Simulation summary

Compound  Space group  System  Theory  Remark  Result  observed
Cu3Al2  C2/m  (001) surface, 12.7 Å film  EAM (force field)  -  surface formation energy 1.6 J m-2  -
lithium tantalum niobium oxide (Li4Ta3NbO12)  R3  -  GGA-PBEsol  doubtful  electron band mass 1.14 m_0  -
MoTaS2Se2  R3m  point defect Sb_Se (next to 3 Mo), 1 in 8  rev-vdW-DF2  doubtful  N(E) within ~0.4 eV of EF 0.484 states/eV per atom  -
In2Si2O7  C2/m  -  MACE-MPA-0+D3(BJ) (machine-learned potential)  -  volume 12 Å3/atom  volume = 11.89 Å³/atom (300 K, diffraction)
B1 cadmium(II) oxide  -  point defect V_O^{0}, 32-atom cell, O-rich  r2SCAN+D4  doubtful: it includes the strain energy of another functional's geometry  formation energy E_f 3.4 eV  -
LaCuGe  P63/mmc  (11-20) surface, 6.4 Å film  GGA-PBEsol  -  WF 3.6 eV  -
GaAl2Sb2As  Cm  Sn substituting for Al, 1 in 10  r²SCAN  -  calculated largest eigenvalue gap in the neighborhood of the Fermi level 0.774 eV; calculated E_LUMO − E_HOMO 0.000 eV  -
WMoTe4  Pmn21  -  PBE+D3(BJ)  without LO-TO splitting  highest phonon wavenumber at q = 0 (without LO–TO splitting) 270 1/cm  -
Al2AsSb  P3m1  neutral As vacancy (site 2 of 3), 48-atom cell, from the pure elements  MACE-MPA-0 (machine-learned potential)  -  formation energy E_f 3.1 eV  -
GaAlIn2SSe3  P3m1  point defect Fe_Al, 1 in 4  PBE+D3(BJ)  -  unit-cell parameter a 3.858 angstrom; unit-cell parameter c 15.99 angstrom; average bond length at the dopant site (4 nearest neighbors) 2.390 angstrom; relative change in volume per atom -1.093 %  -
Ti2CoCu  P21/m  (010) surface, 9.0 Å film  r²SCAN  -  WF 3.7 eV  -
K3Cl2Br  Immm  (0 0 1) slab, 13.8 Å film  SevenNet-l3i5 (machine-learned potential)  -  surface formation energy 0.3 J m-2  -